Calculated properties

Within DFT (LDA), La₂Ge₂Se [R3̄m] (pressure: 4 GPa) is found to have a volume of 23.4 Å³ per atom.
Within DFT-r2SCAN, CuBa₂O₂F [R3̄m] ((0001)-plane biaxial strain: +2%) is found to have a volume of 21.6 Å³ per atom.
Within DFT-PBEsol, ordered In₀.₅Ga₀.₅Ni [P4/mmm] is found to have a volume of 13.4 Å³ per atom.
Within r2SCAN+SOC, Ca2Cu2AsSb [P-6m2] (-1.2% biaxial strain in the (10-10) plane) is found to have a volume of 21.3 Å³ per atom.
AlInCuLiTe₄ [I4̄] (+2% uniaxial deformation along [110]) was studied in DFT-PBEsol, where its volume equals 29.5 Å³ per atom.
Ca2Rh3Pd [R-3m] was studied in PET-OMat-S (machine-learned potential), where its volume equals 18.3 Å³ per atom.
ordered AgCd₀.₅Zn₁.₅GaS₄ [P1] was studied in DFT-PBEsol, where its volume equals 20.7 Å³ per atom.
Within PET-MAD-S 1.6 (machine-learned potential), BaPdCuSi [R3m] is found to have a volume of 22.2 Å³ per atom.
MnRh2Al3 [P4/mmm] (+1% biaxial strain in the (110) plane) was studied in DFT-HSE06, where its volume equals 13.8 Å³ per atom.
Within DFT-r2SCAN, AuLi₄Cl₃ [Pm3̄m] is found to have a volume of 17.5 Å³ per atom.
Within r2SCAN+D4, AlPS4 [I-4] (-2% biaxial strain in the (001) plane) is found to have a volume of 21.7 Å³ per atom. Measurements on unstrained AlPS4 (P222) find a volume of 23.99 Å³/atom (diffraction).
Within GFN1-xTB (tight binding), h-BN (+1% uniaxial deformation along [112̄0]) is found to have a volume of 9.4 Å³ per atom. When unstrained BN (P63/mmc) is measured, the volume is 9.04 Å³/atom (diffraction).